First-principles data

formula & symmetry & case & method & remark & result & experimental value \\
\hline
LaPt2Si & #166 & - & GGA-PBEsol & - & electronic DOS in a window of about ±0.2 eV centered on the Fermi energy 0.454 states/eV per atom; ⟨vF⟩ 6.182 10⁵ m/s & - \\
ordered Hf0.25Zr0.5Ti0.25O2 & #21 & - & LDA & doubtful: it includes the strain energy of another functional's geometry & E_form -3.70 eV per atom & - \\
delta-HfN & - & lattice fixed to that of ScN & PW91 & - & bulk modulus B0 291 GPa & unstrained HfN (Fm-3m): bulk modulus 260 GPa \\
GaBP2 & #156 & -2% strain applied along the [0001] axis & HSE06@PBE & - & theoretical direct band gap 1.634 eV & - \\
NbWS2Se2 & - & sheet & PET-OMat-S (machine-learned potential) & - & E_form -0.83 eV per atom & - \\
YAl2Si2 & #164 & +2.4% strain applied along the [1-100] axis & PW91 & - & electronic DOS in a window of about ±0.2 eV centered on the Fermi energy 0.316 states/eV per atom & - \\
Al2O3 & #152 & - & GLLB-SC & - & theoretical direct band gap 7.191 eV & Al2O3 (alpha (corundum), R-3c): optical gap 8.7 eV (optical absorption) \\
3R-NbS2 & - & sheared by +2.25% between the [0001] and [11-20] axes & GFN1-xTB (tight binding) & - & theoretical E_gap 0.00 eV & unstrained NbS2 (P63/mmc): band gap 0 eV (a metal, no gap) \\
InGaTe3 & - & atomically thin sheet & HSE03 & - & theoretical E_gap 0.55 eV & - \\
chalcopyrite ZnGeP2 & I-42d & -1% biaxial strain in the (001) plane & GGA-PBE & - & orientationally averaged effective hole mass (harmonic average) 0.184 m_0; ΔE vs. the undeformed cell 1.670 meV per atom; mean in-plane stress (negative in compression) -1.263 GPa & unstrained ZnGeP2 (chalcopyrite, I-42d): hole mass 0.5 m_e \\
TaMo & R-3m & +1.5% biaxial strain in the (0001) plane & PET-OMAD-S (machine-learned potential) & - & ΔE vs. the undeformed cell 5.574 meV per atom; mean in-plane stress (negative in compression) 3.736 GPa & - \\
LuScO3 & R3m & +3% uniaxial strain along [0001], other dimensions held & revPBE & - & theoretical direct band gap 3.394 eV & - \\
ordered Mg0.5Cd0.5Te & #31 & - & LDA & - & theoretical direct band gap 1.124 eV & - \\
SrAu2 & #191 & -1.5% (0001) biaxial strain, out-of-plane dimension fixed & GGA-PBE & - & average nearest-neighbor distance 2.941 Å; d_min(Au–first shell) 2.729 Å; longest Au bond length in the first coordination shell 2.729 Å & - \\
Si2CGe & #115 & -3% strain applied along the [100] axis & GGA-PBE & - & average volume per atom 15.2 Å3/atom & - \\
GaF3 & R-3c & - & GGA-PBE & without LO-TO splitting & highest-frequency Γ mode without LO–TO splitting 621 cm^-1 & - \\
ordered Sn0.125Si0.875 & #6 & +0.5% (001) biaxial strain & PET-OMat-S (machine-learned potential) & - & average volume per atom 22.2 Å3/atom & - \\
ordered PbZr0.5Ti0.5O3 & #25 & - & MACE-MPA-0 (machine-learned potential) & doubtful: it relaxed to a cell whose proportions differ from the given one's by over 8% & lowest optical-branch frequency at the BZ center (negative for an imaginary mode) 37.46 cm^-1 & - \\
In3PAs2 & #36 & - & r²SCAN & - & E_form -0.38 eV per atom & - \\
InGa2N3 & #156 & +1.2% strain applied along the [1-100] axis & HSE06@PBE & - & theoretical E_gap 1.48 eV & - \\
RuPd2Co3Si3 & #38 & - & optB88-vdW & - & magnetic moment 0.24 μB/atom & - \\
RuIrGeSi & #99 & - & SevenNet-0 (machine-learned potential) & doubtful: it relaxed to a cell whose proportions differ from the given one's by over 8% & lowest optical-branch frequency at the BZ center (negative for an imaginary mode) -90.74 cm^-1 & - \\
MgAg6Zn & P4/mmm & - & GGA-PBEsol & - & E_form -0.11 eV per atom & - \\
Ga2AlN3 & #156 & -1.5% (0001) biaxial strain & GGA-PBEsol & - & theoretical direct band gap 2.381 eV & Ga2AlN3 (alloy, P63mc): band gap 4.09 eV (film, photoluminescence peak) \\
GeSi2 & #12 & +3% (001) biaxial strain, out-of-plane dimension fixed & GFN1-xTB (tight binding) & - & theoretical E_gap 0.33 eV & - \\
SnWO5 & I4mm & - & GGA-PBEsol & - & average volume per atom 18.5 Å3/atom & - \\
NiAl & #166 & +0.8% strain applied along the [1-100] axis & MACE-MPA-0 (machine-learned potential) & - & average volume per atom 12.5 Å3/atom & unstrained NiAl (Pm-3m): volume 11.96 Å³/atom (diffraction) \\
SnWTe4 & #10 & - & rev-vdW-DF2 & - & Te-site bond length averaged over the 3 nearest neighbours 2.894 Å & - \\
Ru2P3 & #194 & - & GGA-PBE & - & average volume per atom 15.4 Å3/atom & - \\
VReS4 & - & atomically thin sheet, under an in-plane biaxial strain of -1% & HSE & - & theoretical E_gap 1.86 eV & - \\
h-BN & #194 & under 1.5 GPa & mBJ & doubtful & orientationally averaged effective hole mass (harmonic average) 1.308 m_0 & - \\
anti-Ruddlesden–Popper Ba4As2O & I4/mmm & - & GGA-PBE & - & orientationally averaged effective hole mass (harmonic average) 0.252 m_0 & - \\